Computed values

formula  space group  system  functional  calculated min. direct gap [eV]  experiment
SnMgCuAgTe₄  I4̄  -  HSE06  0.832  -
SrBaO₂  P4/mmm  -  MS-B86bl  2.648  -
ZnMgO₂  P4̄m2  +2% biaxial strain in the (001) plane, other dimensions held  vdW-DF-C09  1.713  ZnMgO2 (alloy, P63mc): band gap 4.5 eV (film)
Sn₃Se₂I₂  C2/m  on the lattice of Sn3S2I2  rVV10  0.513  -
B₂AsSb  P4̄m2  -0.75% uniaxial strain along [001]  HSE06  1.463  -
CdMgTe₂  R3m  -  revM06  3.639  -
TiHfN₂O  I4mm  -  HSE06  2.552  -
SnTe  Pnma  -1% biaxial strain in the (100) plane  HISS+SOC  0.790  unstrained SnTe (NaCl type, Fm-3m): band gap 0.3 eV